Calculated properties

Within r²SCAN+rVV10, HgCdOSe in Pca2₁, #29 is found to have a mean atomic volume of 21.0 Å3/atom.

Within r2SCAN meta-GGA, BaLaAgTe₃ in Cmcm, #63 is found to have a mean atomic volume of 35.0 Å3/atom.

In experiments on VPd3 (I4/mmm), the volume is 14.34 Å³/atom (diffraction). VPd3 in Pm-3m was studied in r2SCAN meta-GGA, where its mean atomic volume equals 14.6 Å3/atom.

Mo₃I₈ in P2₁/c, #14 was studied in r²SCAN+rVV10, where its mean atomic volume equals 35.3 Å3/atom.

HfZr₂O in C2/c, #15 was studied in DFT-LDA, where its mean atomic volume equals 16.8 Å3/atom.

Tl₂CoF₄ in I4/mmm, #139 was studied in r2SCAN meta-GGA, where its mean atomic volume equals 16.8 Å3/atom.

Sc₃InO₆ in R3̄, #148 was studied in r2SCAN meta-GGA, where its mean atomic volume equals 12.3 Å3/atom.

Within r²SCAN+rVV10, YRuAl in Pnma, #62 is found to have a mean atomic volume of 18.8 Å3/atom.